Simulation summary

crystal & symmetry & case & method & remark & result & experiment \\
\hline
InSc$_2$YN$_4$ & I4/mmm & - & r2SCAN+SOC & - & calculated bandgap energy 1.0 eV & - \\
B20 CoSi & P2$_1$3 & +4.5% shear deformation between [001] and [110] & rSCAN & - & calculated bandgap energy 0.0 eV & - \\
SrInBi & P63/mmc & - & PBE & - & ρ 6.671 g/cm^3; average nearest-neighbor distance ⟨d$_{NN}$⟩ 3.384 Å; a 5.555 Å; c-axis length 7.664 Å; mean In-site bond distance (CN = 3) 3.207 Å & - \\
AlCsF$_4$ & I$\bar{4}$m2 & - & HSE06@PBE & - & calculated bandgap energy 9.0 eV & - \\
L12 FeNi$_3$ & - & - & EAM (force field) & - & lowest ω$_{opt}$(Γ) (< 0 if imaginary) 209.2 cm⁻¹ & - \\
ScLaO$_3$ & P3m1 & - & HSE06 & - & calculated bandgap energy 5.1 eV & ScLaO3 (Pnma): band gap 6.0 eV (onset of optical conductivity) \\
Mo$_2$Ti$_2$CN & I$\bar{4}$m2 & P = 12 GPa & PBEsol & - & atomic volume 12 Å³ per atom & - \\
Hf$_2$LuKO$_6$ & Amm2 & P = 15 GPa & B3LYP & - & calculated minimum direct band gap 6.527 eV & - \\
TaIrO4 & P21/c & at 15 GPa & r2SCAN & - & calculated minimum direct band gap 1.077 eV & - \\
ScYTa2O8 & C2 & - & PBEsol & - & mean Sc-site bond distance (CN = 8) 2.256 Å & - \\
InSbSe$_3$ & - & 2D form & MS2 & - & formation enthalpy -0.4 eV per atom & - \\
AlN & F-43m & +2.25% biaxial strain in the (111) plane, other dimensions held & HSE06@PBE & - & calculated minimum direct band gap 4.946 eV & AlN (F-43m): smallest direct gap 5.93 eV (film, spectroscopic ellipsometry) \\
Mo$_3$WS$_8$ & Imm2 & - & SevenNet-0 (machine-learned potential) & doubtful: it includes the strain energy of another functional's geometry & formation enthalpy -0.9 eV per atom & - \\
NbHf$_2$N$_3$ & P$\bar{3}$m1 & - & PET-OMAD-S (machine-learned potential) & - & atomic volume 11 Å³ per atom & - \\
Ni$_6$YCeB$_4$ & P6/mmm & - & PBEsol & - & net magnetic moment μ 0.1 Bohr magnetons per atom & - \\
Al$_3$GaO$_6$ & R3 & - & HSE06 & - & calculated bandgap energy 6.4 eV & Al3GaO6 (alloy, R-3c): band gap 7.88 eV (film, XPS energy-loss onset) \\